First-principles data

Task: estimate the PBEsol result for CsCl-type MgAu (-1.6% strain applied along the [001] axis).
Answer: mean atomic volume 17 Å3/atom
When unstrained MgAu (Pm-3m) is measured, the volume is 17.31 Å³/atom (diffraction).